When YAlTe3 (Ama2) is calculated with r²SCAN+rVV10 (remark: without LO-TO splitting), the top zone-centre optical mode is 339 cm-1.
We ran r²SCAN on La4BaSi3O13 (P63) (remark: without LO-TO splitting) and found that its top zone-centre optical mode is 987 cm-1.
We ran r²SCAN+rVV10 on vacancy-ordered double perovskite rubidium hexabromopalladate (remark: without LO-TO splitting) and found that its top zone-centre optical mode is 258 cm-1.
We ran r²SCAN on WBiY2O8 (Cmmm) (remark: has imaginary modes; without LO-TO splitting) and found that its top zone-centre optical mode is 813 cm-1.
We ran r²SCAN+U on TiCoBi2O6 (P21/c) (remark: has imaginary modes; without LO-TO splitting) and found that its top zone-centre optical mode is 653 cm-1.
We ran r²SCAN on AlNb3(AsO4)6 (R3) (remark: without LO-TO splitting) and found that its top zone-centre optical mode is 1050 cm-1.
We ran r²SCAN+rVV10 on H2O (Cmc21) (remark: without LO-TO splitting) and found that its top zone-centre optical mode is 3393 cm-1. Experimentally, H2O (I41/amd) has a highest zone-centre phonon of 3477 cm⁻¹ (powder, 100 K, Raman scattering).
We ran r²SCAN+U on CeB4O6(OH)2Cl (Cc) (remark: without LO-TO splitting) and found that its top zone-centre optical mode is 3645 cm-1.